Calculations on rhombohedral Fe3Co4Si (iron cobalt silicide) in R-3m with r2SCAN yield a bulk modulus B of 207 GPa.

Calculations on orthorhombic TlPm4Te3 (thallium promethium telluride) in Cmmm with r2SCAN+rVV10 yield a bulk modulus B of 60 GPa.

Calculations on monoclinic ScV3O9 (scandium vanadium oxide) in C2/c with r2SCAN+U yield a bulk modulus B of 34 GPa.

Calculations on orthorhombic barium nitridoborate in P2_12_12_1 with r2SCAN+rVV10 yield a bulk modulus B of 62 GPa.

Calculations on monoclinic SiBr2F2 in C2/c with r2SCAN+rVV10 yield a bulk modulus B of 8 GPa.

With r2SCAN, we obtain for rhombohedral dimolybdenum trioxide in R-3c a bulk modulus B of 294 GPa.

Calculations on InGa2N3 in Cmc21 with r2SCAN+rVV10 yield a bulk modulus B of 180 GPa.

Calculations on orthorhombic FeCd11As24 (iron cadmium arsenide) in C222 with r2SCAN+rVV10 yield a bulk modulus B of 49 GPa.

With r2SCAN, we obtain for tetragonal niobium oxide phosphate in P4/n a bulk modulus B of 61 GPa.

Calculations on rhombohedral Sn3Sb4 (tin antimonide) in R-3m with r2SCAN+rVV10 yield a bulk modulus B of 44 GPa.

With r2SCAN, we obtain for orthorhombic dibarium silicate in Pnma a bulk modulus B of 65 GPa.

As measured, Cu3V2O8 (P-1) has a bulk modulus of 52 GPa (high-pressure synchrotron X-ray diffraction). Calculations on α-copper(II) orthovanadate in P-1 with r2SCAN yield a bulk modulus B of 66 GPa.